DFT results

When Ge2O in P-3m1 is calculated with HISS, the lowest optical-branch frequency at the BZ center (negative for an imaginary mode) is -286.2 cm⁻¹.
We ran r2SCAN+rVV10 on 2H-WSe2 in P63/mmc and found that its lowest optical-branch frequency at the BZ center (negative for an imaginary mode) is 21.81 cm⁻¹, its average lattice thermal conductivity at 300 K is 40.29 W/m·K, its phonon thermal conductivity κph in the plane normal to c at 300 K is 59.18 W/m·K, its lattice thermal conductivity in the c direction at 300 K is 2.515 W/m·K and its average lattice thermal conductivity of the isotopically pure crystal at 300 K is 43.32 W/m·K. When it is measured, the thermal conductivity is 40 W/(m K) (in the basal plane, 295 K, time-domain thermoreflectance) and the thermal conductivity is 2 W/(m K) (along c, bulk).
We ran DFT (r2SCAN) on chalcopyrite silver aluminum sulfide (uniaxial strain ε = -1% along [001]) and found that its lowest optical-branch frequency at the BZ center (negative for an imaginary mode) is 36.59 cm⁻¹, its average high-frequency dielectric constant is 5.267, its polarization-averaged long-wavelength refractive index is 2.295 and its linear birefringence (e-ray index minus o-ray index) is -0.084. In experiments on unstrained AgAlS2 (chalcopyrite, I-42d), the refractive index is 2.3.
We ran DFT (PBEsol) on NbCoMo4 in Cmmm, No. 65 (lattice fixed to that of NbWMo4) and found that its lowest optical-branch frequency at the BZ center (negative for an imaginary mode) is 131.8 cm⁻¹.
We ran DFT (PBEsol) on Cu5In in C2/m, No. 12 (biaxial ε∥ = -1.5%, (001) plane) and found that its lowest optical-branch frequency at the BZ center (negative for an imaginary mode) is 72.67 cm⁻¹.
We ran DFT (PBEsol) on LuScAu2O6 in P2/m, No. 10 and found that its lowest optical-branch frequency at the BZ center (negative for an imaginary mode) is 45.54 cm⁻¹.
When ZnWS4 in C2/c, No. 15 is calculated with rVV10, the lowest optical-branch frequency at the BZ center (negative for an imaginary mode) is 21.44 cm⁻¹.
When YNiB2 in Amm2, No. 38 (external pressure of 6 GPa) is calculated with DFT-LDA, the lowest optical-branch frequency at the BZ center (negative for an imaginary mode) is 160.2 cm⁻¹.
When Hg2Zn3Se4Te in R3m, No. 160 is calculated with SevenNet-l3i5+D3(BJ) (machine-learned potential), the lowest optical-branch frequency at the BZ center (negative for an imaginary mode) is 17.47 cm⁻¹.
When seleninyl fluoride in P1, No. 1 is calculated with DFT-LDA, the lowest optical-branch frequency at the BZ center (negative for an imaginary mode) is 127.1 cm⁻¹.
We ran DFT (PBEsol) on Mg3Zn2Te5 in I-4m2 (remark: doubtful: two programs disagree under PBEsol) and found that its lowest optical-branch frequency at the BZ center (negative for an imaginary mode) is 31.71 cm⁻¹ and its linear birefringence (e-ray index minus o-ray index) is -0.042.
We ran MACE-MPA-0 (machine-learned potential) on Rb2MgSiS4 in I-42m, No. 121 and found that its lowest optical-branch frequency at the BZ center (negative for an imaginary mode) is 24.24 cm⁻¹.
We ran rVV10 on 1T-MnSe2 in P-3m1 (+0.75% biaxial strain in the (0001) plane) and found that its lowest optical-branch frequency at the BZ center (negative for an imaginary mode) is 134.3 cm⁻¹.
We ran rVV10 on TiPtS2Se2 in P-3m1, No. 164 and found that its lowest optical-branch frequency at the BZ center (negative for an imaginary mode) is 32.52 cm⁻¹.
We ran hybrid DFT (HSE06) on PtS in P42/mmc (-0.8% biaxial strain in the (110) plane) and found that its lowest optical-branch frequency at the BZ center (negative for an imaginary mode) is 112.7 cm⁻¹.
When Cd3Mg2SeTe4 in I-4m2, No. 119 (external pressure of 2 GPa) is calculated with DFT (r2SCAN), the lowest optical-branch frequency at the BZ center (negative for an imaginary mode) is 28.07 cm⁻¹, the average high-frequency dielectric constant is 6.265 and the polarization-averaged long-wavelength refractive index is 2.503.